Computed values

Within LDA, 1T-GeS$_2$ is found to have a cell volume per atom of 18.8 Å³/atom. As measured, GeS2 (I-42d) has a volume of 22.88 Å³/atom (diffraction).